Q: What does PBEsol give for trigonal CdZnSeTe (space group P3m1, trigonal) ((0001) biaxial strain, ε_∥ = +1%, ε_⊥ = 0)?
A: The mean distance to the nearest neighbour is 2.605 Å, the shortest distance from Te to its first shell of neighbours is 2.638 Å and the longest distance from Te to its first shell of neighbours is 2.758 Å.

Task: estimate the GFN1-xTB (tight binding) result for Ga4InAs5 (space group R3m).
Answer: shear modulus (Hill average) 26.06 GPa, Young's modulus (Hill average) 68.03 GPa, elastic constant C11 96.40 GPa, elastic constant C12 40.05 GPa, elastic constant C13 35.55 GPa and elastic constant C33 108.7 GPa

Task: estimate the MACE-MPA-0 (machine-learned potential) result for orthorhombic ordered Hf0.5Ti0.5Si (space group Pmc21, orthorhombic) (-1% strain applied along the [010] axis).
Answer: energy relative to the unstrained cell 1.398 meV/atom and uniaxial stress, positive in tension -2.804 GPa

Task: estimate the LDA result for TiSiC2 (space group P3m1).
Answer: theoretical smallest direct gap 1.053 eV

Task: estimate the PBE result for trigonal V3Fe8Al (space group P3m1, trigonal).
Answer: formation energy -0.11 eV per atom

Q: What does PBE+D3 give for rock salt aluminum nitride?
A: The volume is 8.3 Å³ per atom.
When AlN (P63mc) is measured, the volume is 10.43 Å³/atom (diffraction).

Task: estimate the r2SCAN result for orthorhombic WTaAg2 (space group Imm2, orthorhombic) (at 3 GPa).
Answer: density of states within about 0.2 eV of the Fermi level 0.895 states/eV per atom and mean Fermi velocity 2.833 10⁵ m/s

Q: What does PBEsol give for GaAlSb2 (space group R3m) (+2% biaxial strain in the (0001) plane, other dimensions held)?
A: The mean distance to the nearest neighbour is 2.682 Å, the shortest distance from Ga to its first shell of neighbours is 2.673 Å and the longest distance from Ga to its first shell of neighbours is 2.698 Å.

Q: What does mBJ give for tetragonal ordered CdSe0.4Te0.6 (space group I-4m2, tetragonal)?
A: The hole mass (harmonic mean over directions) is 0.342 m_e.

Task: estimate the r2SCAN result for orthorhombic PtAl4 (space group Ccce, orthorhombic).
Answer: density 5.752 g/cm³, mean distance to the nearest neighbour 2.533 Å, lattice constant a 5.477 Å, lattice constant b 11.60 Å, lattice constant c 5.507 Å and mean distance from the Al site to its 4 nearest neighbours 2.648 Å

Task: estimate the rigid-ion Morse (force field) result for orthorhombic barium titanium oxide (remark: doubtful; without LO-TO splitting).
Answer: highest zone-center phonon frequency 645 cm⁻¹
In the lab, it shows a highest zone-centre phonon of 532 cm⁻¹ (Raman scattering).

Task: estimate the PBEsol result for tetragonal BaFCl (space group P4/nmm, tetragonal) (-0.5% isotropic strain within the (100) plane).
Answer: lowest optical phonon at the zone centre (negative if imaginary) 81.26 cm⁻¹, mean electronic relative permittivity 3.082 and long-wavelength refractive index (mean over directions) 1.756
When unstrained BaFCl (tetragonal, P4/nmm) is measured, the refractive index is 1.64 (single value).

Task: estimate the PBEsol result for Sr2AlNbO6 (space group P4/mmm) (-1% biaxial strain in the (100) plane).
Answer: volume 11.8 Å³ per atom

Task: estimate the vdW-DF-cx result for orthorhombic Pb2TiRuO6 (space group Pmm2, orthorhombic) (-0.8% isotropic strain within the (001) plane).
Answer: largest spin moment on one atom 0.353 μB

Q: What does SevenNet-l3i5 (machine-learned potential) give for monoclinic AuAgSn3 (space group C2, monoclinic) (+4.5% strain applied along the [100] axis)?
A: The volume is 24.5 Å³ per atom.

Task: estimate the PBE+D3(BJ) result for YScO3 (space group P3m1).
Answer: static dielectric constant 22.3
Experimentally, YScO3 (amorphous) has a static permittivity of 17 (film).

Task: estimate the BLYP result for orthorhombic Fe2PtPd (space group Pmmm, orthorhombic) (constrained to the Fe2PtNi lattice).
Answer: net magnetic moment 1.56 μB per atom

Task: estimate the r²SCAN+D3(BJ) result for monoclinic zirconium triselenide (space group P21/m, monoclinic) (-0.75% strain applied along the [100] axis).
Answer: volume 23.8 Å³ per atom
When unstrained ZrSe3 (P21/m) is measured, the volume is 23.74 Å³/atom (diffraction).

Task: estimate the PW91 result for trigonal Co2CuAl (space group P3m1, trigonal).
Answer: net magnetic moment 0.75 μB per atom

Task: estimate the rev-vdW-DF2 result for trigonal PbReS2Se2 (space group P3m1, trigonal) (at 3 GPa).
Answer: change in volume -7.379 %

Q: What does Tersoff (force field) give for trigonal ordered Si0.5Ge0.5 (space group P3m1, trigonal)?
A: The volume is 21.3 Å³ per atom.

Task: estimate the PBEsol result for hexagonal ZrTaN2 (space group P-6m2, hexagonal) (at 2 GPa).
Answer: volume 11.0 Å³ per atom

Q: What does PBEsol give for tetragonal TiSn3O6 (space group P4/mmm, tetragonal)?
A: The volume is 12.6 Å³ per atom.

Task: estimate the PET-OMAD-S (machine-learned potential) result for hexagonal ordered Ag3P0.5As0.5 (space group P-6m2, hexagonal).
Answer: elastic constant C11 104.4 GPa, elastic constant C12 114.9 GPa, elastic constant C13 63.46 GPa, elastic constant C33 164.9 GPa and elastic constant C44 8.09 GPa

Task: estimate the PBEsol result for tetragonal BaNi2As2 (space group I4/mmm).
Answer: density of states at the Fermi level 0.768 states/eV per atom

Task: estimate the HSE06@PBE result for a two-dimensional crystal of Bi2InSb3Se9 (remark: doubtful).
Answer: electron affinity 4.48 eV

Q: What does PBE0@PBE give for trigonal Cd3SeTe2 (space group P3m1, trigonal)?
A: The theoretical smallest direct gap is 1.605 eV.

Q: What does PET-OMAD-S (machine-learned potential) give for trigonal Sn3S2Se (space group P-3m1, trigonal)?
A: The volume is 24.5 Å³ per atom.

Task: estimate the PBEsol result for orthorhombic ordered Mg0.5Cd0.5F2 (space group Cmmm, orthorhombic) (+0.5% isotropic strain within the (001) plane).
Answer: lattice constant a 6.998 Å, lattice constant b 7.004 Å, lattice constant c 3.227 Å, density 4.467 g/cm³, mean distance to the nearest neighbour 2.039 Å and shortest distance from Cd to its first shell of neighbours 2.220 Å

Task: estimate the PBEsol+D3(BJ) result for cubic indium (space group Im-3m, cubic).
Answer: volume 24.2 Å³ per atom
In experiments on In (I4/mmm), the volume is 25.49 Å³/atom (diffraction).

Task: estimate the PET-MAD-S 1.6 (machine-learned potential) result for gallium(III) nitride (-1.5% isotropic strain within the (11-20) plane) (remark: without LO-TO splitting).
Answer: highest zone-center phonon frequency 706 cm⁻¹
Experimentally, unstrained GaN (P63mc) has a highest zone-centre phonon of 692 cm⁻¹ (300 K, inelastic x-ray scattering).

Task: estimate the PBE result for rhombohedral Mg6ZnO7 (space group R-3m, rhombohedral) (+2.4% isotropic strain within the (0001) plane).
Answer: energy relative to the unstrained cell 11.68 meV/atom and mean in-plane stress, positive in tension 8.025 GPa